PET-OMAD-S (machine-learned potential) predicts that MnP-type nickel monosilicide (Pnma) (-1% biaxial strain in the (100) plane) has a mean atomic volume of 12 Å3/atom. As measured, unstrained NiSi (Pnma) has a volume of 12.15 Å³/atom (diffraction).

rev-vdW-DF2 predicts that Li2IrIn (F-43m) has a mean atomic volume of 16 Å3/atom. Experimentally, Li2IrIn (Fm-3m) has a volume of 17.01 Å³/atom (diffraction).

GFN1-xTB (tight binding) gives In4AlP5 (R3m) (+2% uniaxial strain along [0001]) a mean atomic volume of 26 Å3/atom.

PET-MAD-S 1.6 (machine-learned potential) predicts that Ga2AlAs3 (P3m1) (-1.2% biaxial strain in the (0001) plane) has a mean atomic volume of 22 Å3/atom.

GFN1-xTB (tight binding) gives GeSi3 (Fmm2) (+2% biaxial strain in the (100) plane) a mean atomic volume of 24 Å3/atom.

MACE-MPA-0+D3(BJ) (machine-learned potential) predicts that RbInH4 (I-4m2) has a mean atomic volume of 18 Å3/atom.

r²SCAN gives Ti5TaAl2C4 (P3m1) (+2.4% biaxial strain in the (0001) plane) a mean atomic volume of 13 Å3/atom.

r²SCAN predicts that fluorite-type PtSn2 (Fm-3m) has a mean atomic volume of 23 Å3/atom. Experiment gives it a volume of 22.25 Å³/atom (diffraction).

GGA-PBEsol predicts that LiSr2Ge3 (Pnnm) has a mean atomic volume of 25 Å3/atom.

GGA-PBEsol predicts that CdZn2O3 (Cm) has a mean atomic volume of 13 Å3/atom.

MACE-MPA-0 (machine-learned potential) predicts that Ba2ZrTiO6 (Pmm2) (at 9 GPa) has a mean atomic volume of 14 Å3/atom.

r²SCAN predicts that perovskite NaSbO3 (Pnma) (started as Pna21) has a mean atomic volume of 11 Å3/atom. In experiments on it, the volume is 11.21 Å³/atom (diffraction).